First-principles data

Crystal, Symmetry, Case, experiment, Theory, Result
Zr2P2S, P-3m1, -, -, DFT-PBE, density of states within about 0.2 eV of the Fermi level 0.297 states/eV per atom
alpha-Zr, -, at 4.5 gigapascals, "Zr (P63/mmc) at ambient pressure: Young's modulus = 96.5 GPa (297 K, crystal bar), C11 = 143.4 GPa (single crystal, ultrasonic); Zr (hcp, P63/mmc) at ambient pressure: C12 = 72.8 GPa (single crystal, 298 K); Zr (hexagonal, P63/mmc) at ambient pressure: shear modulus = 33 GPa", DFT-PBEsol, density of states within about 0.2 eV of the Fermi level 1.011 states/eV per atom; mean Fermi velocity 3.502 10⁵ m/s; shear modulus (Hill average) 28.74 GPa; Young's modulus (Hill average) 79.46 GPa; elastic constant C11 152.4 GPa; elastic constant C12 86.10 GPa
Al2Mo, P4/mmm, -, -, DFT-PBEsol, "density of states within about 0.2 eV of the Fermi level 0.492 states/eV per atom; mean Fermi velocity 4.284 10⁵ m/s; Drude plasma energy (mean over directions) 3.858 eV; Drude plasma energy (in the basal plane) 3.957 eV; Drude plasma energy (along c) 3.651 eV; resistivity times mean free path, ρλ (mean over directions) 15.44 10⁻¹⁶ Ω m²"
purple plague (Al2Au), -, at 10 gigapascals, -, DFT (r2SCAN), "density of states within about 0.2 eV of the Fermi level 0.283 states/eV per atom; mean Fermi velocity 11.27 10⁵ m/s; Drude plasma energy (mean over directions) 7.862 eV; resistivity times mean free path, ρλ (mean over directions) 9.824 10⁻¹⁶ Ω m²"
ZnBa, Pm-3m, -, -, DFT-PBEsol, "density of states within about 0.2 eV of the Fermi level 0.727 states/eV per atom; mean Fermi velocity 6.349 10⁵ m/s; Drude plasma energy (mean over directions) 5.075 eV; resistivity times mean free path, ρλ (mean over directions) 12.94 10⁻¹⁶ Ω m²"
hcp Mg, P63/mmc, -, "shear modulus = 17 GPa (298 K, annealed), Young's modulus = 44 GPa (tensile), C11 = 59.3 GPa (single crystal), C12 = 25.61 GPa (single crystal, 298 K)", DFT-PBEsol, density of states within about 0.2 eV of the Fermi level 0.405 states/eV per atom; mean Fermi velocity 9.210 10⁵ m/s; shear modulus (Hill average) 19.53 GPa; Young's modulus (Hill average) 50.06 GPa; elastic constant C11 62.44 GPa; elastic constant C12 27.35 GPa
cubic Laves phase Ir2Sr, -, (001) in-plane biaxial strain of -3%, -, DFT-PBEsol, "density of states within about 0.2 eV of the Fermi level 0.988 states/eV per atom; Drude plasma energy (mean over directions) 3.580 eV; Drude plasma energy (in the basal plane) 3.754 eV; Drude plasma energy (along c) 3.204 eV; resistivity times mean free path, ρλ (mean over directions) 15.33 10⁻¹⁶ Ω m²; resistivity times mean free path, ρλ (in the basal plane) 13.30 10⁻¹⁶ Ω m²"
IrRu, P-6m2, same cell size and shape as LiIr, -, vdW-DF-cx, density of states within about 0.2 eV of the Fermi level 0.885 states/eV per atom
AlCo2Nb, P4/mmm, -, -, DFT (r2SCAN), density of states within about 0.2 eV of the Fermi level 0.650 states/eV per atom; mean Fermi velocity 4.268 10⁵ m/s
B2 AlCo, Pm-3m, -, Young's modulus = 294 GPa (B2), DFT-PBE, density of states within about 0.2 eV of the Fermi level 0.441 states/eV per atom; mean Fermi velocity 3.128 10⁵ m/s; shear modulus (Hill average) 109.3 GPa; Young's modulus (Hill average) 272.5 GPa; elastic constant C11 279.4 GPa; elastic constant C12 129.5 GPa
ordered Ta0.5Nb0.5Si2, P4/mmm, -, -, optB88-vdW, density of states within about 0.2 eV of the Fermi level 0.283 states/eV per atom
B2 MgY, Pm-3m, +0.8% uniaxial strain along [110], -, DFT-PBEsol, "density of states within about 0.2 eV of the Fermi level 1.242 states/eV per atom; mean Fermi velocity 2.894 10⁵ m/s; Drude plasma energy (mean over directions) 3.778 eV; resistivity times mean free path, ρλ (mean over directions) 11.35 10⁻¹⁶ Ω m²; energy relative to the unstrained cell 0.338 meV/atom; uniaxial stress, positive in tension 0.467 GPa"